compound	symmetry	case	functional	result	expt.
YFeSn	P4/nmm	on the lattice of YFeGe	DFT (r2SCAN)	spin polarisation near the Fermi level -41.69 %; largest spin moment on one atom 2.574 μB	-
Co6Ru	C2/m	-	MACE-MPA-0 (machine-learned potential)	volume 11.4 Å³ per atom	-
TiNBr	R-3m	+1.5% biaxial strain in the (0001) plane	HSE12	calculated band gap 1.80 eV	-
Rh2Ni3	Immm	-	DFT-PBEsol	density of states within about 0.2 eV of the Fermi level 1.937 states/eV per atom; spin polarisation near the Fermi level -0.45 %; largest spin moment on one atom 0.200 μB	-
Sr2WTiO6	C2/m	-	DFT-PBEsol	volume 12.1 Å³ per atom	-
Ru2NiGeSi2	P4/mmm	-	hybrid DFT (HSE06)	calculated band gap 0.00 eV	-
Fe4RhPd2Ni	P4/mmm	-	MACE-MPA-0 (machine-learned potential)	elastic constant C44 99.01 GPa; Poisson's ratio (Hill average) 0.316; longitudinal speed of sound in a polycrystal 5.292 km/s; transverse speed of sound in a polycrystal 2.745 km/s; elastic Debye temperature 385.7 K	-
Ca2ZrTiO6	P4/mmm	-	DFT (r2SCAN)	volume 12.8 Å³ per atom	-
rock-salt GeS	Fm-3m	-	r2SCAN+rVV10	volume 19.3 Å³ per atom	GeS (Pnma): volume 20.48 Å³/atom (diffraction)
InSeF	C2/m	-	SCAN+rVV10	hole mass (harmonic mean over directions) 0.683 m_e	-
CuNb2Sb3	P-4m2	-	optB88-vdW	elastic constant C33 209.1 GPa; elastic constant C44 70.95 GPa; Poisson's ratio (Hill average) 0.248; longitudinal speed of sound in a polycrystal 5.024 km/s; transverse speed of sound in a polycrystal 2.908 km/s; elastic Debye temperature 350.8 K	-
BaMgAgGa	R3m	-	WC	density of states within about 0.2 eV of the Fermi level 0.649 states/eV per atom; mean Fermi velocity 3.532 10⁵ m/s	-